First-principles data

N12-SX run on orthorhombic CdHg2S2Se (space group Cmc21), (010) face, 10.9 Å thick film finished: computed min. direct gap = 1.515 eV
HISS+SOC run on monoclinic RuSbAs (space group P21/c) finished: computed min. direct gap = 1.355 eV
optB88-vdW run on rhombohedral AuAlS2 (space group R-3m), (10-10) face, 10.2 Å thick film (remark: doubtful: the gap is so narrow that the bands may be crossed or inverted) finished: computed min. direct gap = 0.135 eV
PBEsol run on tetragonal Ag2AlBO4 (space group I-4), (100) face, 7.2 Å thick film finished: computed min. direct gap = 1.461 eV
HISS run on orthorhombic K3NbO2S2 (space group Fmm2), (110) face, 6.9 Å thick film finished: computed min. direct gap = 4.378 eV
HSE06 run on trigonal ScPbIO6 (space group P312), (11-20) face, 10.7 Å thick film finished: computed min. direct gap = 3.499 eV
HSE06+D3(BJ) run on monoclinic ordered W0.4Mo0.6Se2 (space group Cm), freestanding sheet, 2-layer finished: computed min. direct gap = 1.874 eV, harmonic average of the effective mass of holes over crystal directions = 1.171 m_e [observed: bulk W0.4Mo0.6Se2 (alloy, P63/mmc): smallest direct gap = 1.55 eV (single crystal, 300 K, A exciton transition energy, exciton binding not added, piezoreflectance)]
HSE06 run on monoclinic La2YScO6 (space group P21/c), (010) face, 11.8 Å thick film finished: computed min. direct gap = 4.652 eV
HSEsol run on monoclinic TlCuTiTe3 (space group P21/m), (010) face, 7.8 Å thick film finished: computed min. direct gap = 1.308 eV
r2SCAN+D3(BJ) run on UB2O6 (space group C2), sheet, 3 layers finished: computed min. direct gap = 2.713 eV
r2SCAN run on α-gallium dibromide, (001) face, 5.0 Å thick film finished: computed min. direct gap = 3.810 eV
HSE06 run on monoclinic BeTlCl3 (space group C2/m), (110) face, 13.6 Å thick film finished: computed min. direct gap = 5.493 eV
HISS run on tetragonal magnesium acetylide (MgC2) (space group P42/mnm), (110) face, 13.9 Å thick film finished: computed min. direct gap = 4.239 eV
HSE06@PBE run on rhombohedral MgS2 (space group R-3m), (11-20) face, 7.9 Å thick film finished: computed min. direct gap = 2.349 eV
r2SCAN run on tetragonal B2NP (space group P-4m2) finished: computed min. direct gap = 1.573 eV
PBEsol+D3(BJ) run on monoclinic CaLaAgTe3 (space group P21/m), (010) face, 10.8 Å thick film finished: computed min. direct gap = 0.805 eV
HSE06 run on CdS (space group R3m) finished: computed min. direct gap = 2.135 eV [observed: CdS (greenockite, P63mc): band gap = 2.4 eV]
PBEsol run on rhombohedral lithium hexafluoroantimonate (LiSbF6) (space group R-3) finished: computed min. direct gap = 5.110 eV
HSE06 run on orthorhombic magnesium tin nitride (MgSnN2) (space group Pna21), (100) face, 11.8 Å thick film finished: computed min. direct gap = 1.312 eV [observed: bulk MgSnN2 (alloy, Fm-3m): band gap = 2.3 eV]
HSE12 run on orthorhombic CsCNSe (space group Pnma), (010) face, 12.7 Å thick film finished: computed min. direct gap = 5.036 eV
HISS+SOC run on rhombohedral Ga3Al2P3Sb2 (space group R3m), (11-20) face, 4.0 Å thick film finished: computed min. direct gap = 2.707 eV
HSE06 run on K2S2O5 (space group P21/m), (010) surface, 6.1 Å film finished: computed min. direct gap = 4.699 eV
HSE06 run on CaO3 (space group Aea2), (010) surface, 9.1 Å film finished: computed min. direct gap = 4.821 eV
HSE06 run on orthorhombic lead(II) oxide (PbO) (space group Pnma) finished: computed min. direct gap = 2.729 eV [observed: PbO (P4/nmm): smallest direct gap = 2.84 eV (300 K, optical absorption)]
HSE06 run on orthorhombic TlO4Cl, (001) face, 3.7 Å thick film finished: computed min. direct gap = 5.924 eV
PBEsol run on Ag2InBS4 (space group I-4), (100) surface, 11.1 Å film finished: computed min. direct gap = 1.183 eV
PBEsol+D3(BJ) run on monoclinic strontium selenite (SrSeO3) (space group P21/m), (001) face, 18.7 Å thick film finished: computed min. direct gap = 3.800 eV
PBEsol run on CdSnO3 (space group P21/m), (010) surface, 6.5 Å film finished: computed min. direct gap = 1.126 eV [observed: bulk CdSnO3 (Pnma): optical gap = 3.0 eV (at an unstated temperature)]
r2SCAN run on orthorhombic MgHf2O5 (space group Cmcm), (010) face, 10.3 Å thick film finished: computed min. direct gap = 4.030 eV
vdW-DF2 run on trigonal CsTiO6I (space group P312), (11-20) face, 10.4 Å thick film finished: computed min. direct gap = 2.169 eV
HISS+SOC run on monoclinic lanthanum titanium trioxide (LaTiO3) (space group C2/m) (remark: doubtful) finished: computed min. direct gap = 0.560 eV [observed: LaTiO3 (orthorhombic perovskite, Pnma): band gap = 0.2 eV (Mott gap)]
HSE06 run on orthorhombic Hg3S2Se (space group Cmc21), (010) face, 3.6 Å thick film finished: computed min. direct gap = 1.681 eV